When Y3Hf3CoHg2 (space group Amm2) (-0.8% uniaxial strain parallel to [010]) is calculated with PBEsol, the N(E) within ~0.2 eV of EF is 1.274 states/eV per atom, the energy difference ΔE with respect to the unstrained lattice is 0.338 meV atom⁻¹ and the uniaxial stress σ (positive in tension) is -0.503 GPa.
We ran HSEsol on an isolated sheet of MgFeClBr3 (in-plane uniaxial ε = +4%, ⊥ shortest lattice translation) and found that its max. atomic spin moment ms is 3.621 Bohr magnetons.
We ran r2SCAN on CaInAs (space group P63/mmc) (remark: doubtful) and found that its N(E) within ~0.2 eV of EF is 0.471 states/eV per atom.
When CdMg3S2Se2 (space group Cmm2) (+0.75% biaxial strain in the (001) plane) is calculated with PBEsol, the d_max from Se to its first coordination shell is 2.620 angstrom and the ε⊥ (normal to the (001) plane) is -1.113 %.
We ran optB88-vdW on hcp elemental ruthenium (space group P63/mmc) (ε_biax = -0.5% in the (0001) plane) and found that its N(E) within ~0.2 eV of EF is 0.820 states/eV per atom, its avg. Fermi velocity vF is 6.793 10⁵ m/s, its energy difference ΔE with respect to the unstrained lattice is 1.275 meV atom⁻¹ and its average in-plane stress (tensile positive) is -3.241 GPa.
We ran CHGNet 0.3.0+D3(BJ) (machine-learned potential) on SnHf3O8 (space group P3m1) (ε_biax = +1% in the (0001) plane) and found that its volume per atom is 30.1 A^3/atom.
We ran PBE on Ge2STe (space group Pm) (ε_biax = -0.8% in the (100) plane) (remark: doubtful) and found that its energy difference ΔE with respect to the unstrained lattice is 0.775 meV atom⁻¹.
We ran LDA on Au4InBi (space group R3) and found that its wavenumber of the lowest-lying optical phonon at the Brillouin zone centre (negative if imaginary) is -27.31 cm⁻¹.
We ran mBJ on ScIn4Al3N8 (space group Pm) (at the lattice parameters of ScGa4Al3N8) and found that its CBM effective mass is 0.33 m₀.
We ran revTPSS on lithium tellurite (space group Cmm2) and found that its hole effective mass mh* harmonically averaged over directions is 1.247 m₀.
We ran PBEsol on CuPt-type InGaAs2 (ε_biax = +1.2% in the (0001) plane) and found that its ε⊥ (normal to the (0001) plane) is -0.652 %.
We ran PBEsol on ZnCdSeTe (space group Pmm2) (-2% uniaxial strain parallel to [010]) and found that its hole effective mass mh* harmonically averaged over directions is 0.156 m₀, its energy difference ΔE with respect to the unstrained lattice is 2.080 meV atom⁻¹ and its uniaxial stress σ (positive in tension) is -1.153 GPa.
When CsCdCrF6 (space group Imma) is calculated with PBE+U, the max. atomic spin moment ms is 2.900 Bohr magnetons.
We ran PBE on MgScAlO4 (space group Aem2) (at 6 GPa) and found that its computed lowest direct bandgap is 3.579 eV.
We ran PBE+D3(BJ) on ZrSSe (space group P3m1) and found that its computed lowest direct bandgap is 0.673 eV.
When Tl3Cu5O4 (space group C2) is calculated with HSE06, the computed bandgap is 1.50 eV.
When zinc telluride (space group P63mc) (ε_biax = +2% in the (0001) plane) is calculated with PBEsol, the ε⊥ (normal to the (0001) plane) is -1.098 %.
We ran PBE on GeSiO3 (space group Amm2) and found that its crystal density is 4.055 g/cm3, its average nearest-neighbour interatomic distance is 1.766 angstrom, its lattice parameter a is 3.009 angstrom, its b is 5.839 angstrom, its c lattice constant is 6.932 angstrom and its mean distance between the silicon site and the 4 closest atoms is 1.681 angstrom.
When Ba2AuInCl8 (space group P4mm) is calculated with r2SCAN, the N(E) within ~0.4 eV of EF is 0.100 states/eV per atom.
When KAg3Li4S4 (space group P-43m) is calculated with PBEsol, the CBM effective mass is 0.19 m₀.
When Al2CTe (space group R3m) (+1.5% [1-100]/[0001] shear strain) is calculated with PBEsol, the energy difference ΔE with respect to the unstrained lattice is 0.272 meV atom⁻¹ and the τ is 0.260 GPa.
We ran SevenNet-0 (machine-learned potential) on rocksalt titanium(III) nitride (space group Fm-3m) and found that its volume per atom is 9.6 A^3/atom. When it is measured, the volume is 9.49 Å³/atom (diffraction).
We ran LDA on a sheet of SnHgSeTe (+2.25% biaxial strain in its plane) (remark: doubtful) and found that its electron affinity χ is 4.63 eV.
We ran PBEsol on Ga4AlN5 (space group I-4) and found that its heat of formation is -0.80 eV atom⁻¹.